Task: estimate the HSE06 result for ordered Mg0.5Zn0.5S0.75Te0.25 in R3m (+1.5% biaxial strain parallel to (0001)).
Answer: out-of-plane strain normal to (0001) -0.924 %

Task: estimate the HISS result for Ga2Pt3Sr in P6/mmm.
Answer: volume 18 Å3/atom

Task: estimate the PBEsol result for InCoO4 in P2_1/c (lattice fixed to that of IrInO4) (remark: without LO-TO splitting).
Answer: maximum zone-center phonon frequency (no LO-TO splitting) 591 cm-1

Task: estimate the r2SCAN result for AgMgSc4 in P4/mmm.
Answer: crystallographic density Dx 3.753 g/cm3, nearest-neighbor distance averaged over all atoms 3.092 angstrom, a-axis lattice constant 3.278 angstrom, lattice constant c 12.85 angstrom and average Sc-site bond length (first coordination sphere) 3.219 angstrom

Task: estimate the HSE06+D3 result for TiP2O6F2 in P-3m1.
Answer: min. optical phonon freq. at Γ (imag. as negative) -44.17 cm-1

Q: What does HSE06 give for AgYCaSSe2 in Cmcm?
A: The calculated energy band gap is 2.3 eV.

Q: What does PET-OMAD-S (machine-learned potential) give for GaPtV in F-43m?
A: The formation energy is -0.4 eV per atom.

Task: estimate the OFR2 result for POBr in P4/nmm (remark: doubtful: it includes the strain energy of another functional's geometry).
Answer: formation energy -0.5 eV per atom

Q: What does r2SCAN give for Al3Ni5 in Cmmm (+1% biaxial strain parallel to (100))?
A: The a-axis lattice constant is 6.496 angstrom, the b-axis lattice constant is 7.465 angstrom, the lattice constant c is 3.763 angstrom, the crystallographic density Dx is 6.815 g/cm3, the nearest-neighbor distance averaged over all atoms is 2.429 angstrom and the smallest first-neighbour distance of nickel is 2.375 angstrom.
Measurements on unstrained Al3Ni5 (Cmmm) find a density of 6.7 g/cm³.

Task: estimate the SevenNet-0+D3(BJ) (machine-learned potential) result for zinc telluride (ZnTe) in P6_422 (+2.4% biaxial strain parallel to (11-20)).
Answer: volume 26 Å3/atom
As measured, unstrained ZnTe (F-43m) has a volume of 28.08 Å³/atom (diffraction).

Q: What does HSE12 give for W3Zn2CdGa6 in Fmmm?
A: The calculated energy band gap is 0.0 eV.

Task: estimate the LDA result for Cu2ZrSi2 in I4/mmm.
Answer: D(E) averaged from about 0.2 eV below to about 0.2 eV above EF 0.261 states/eV per atom

Task: estimate the PET-OMAD-S (machine-learned potential) result for ordered Ga0.5Al0.5Sb in P-4m2 (remark: without LO-TO splitting).
Answer: maximum zone-center phonon frequency (no LO-TO splitting) 323 cm-1

Task: estimate the PET-OMat-S (machine-learned potential) result for ordered Cd0.75Zn0.25Se in Amm2 (strained +3.6% in shear between [010] and [100]).
Answer: min. optical phonon freq. at Γ (imag. as negative) 34.88 cm-1

Q: What does LDA give for YScO2H2 in P-4m2?
A: The hole effective mass (harmonic mean over directions) is 1.690 m0.

Task: estimate the r2SCAN+SOC result for YPd2Al3 in P6/mmm.
Answer: formation energy -0.9 eV per atom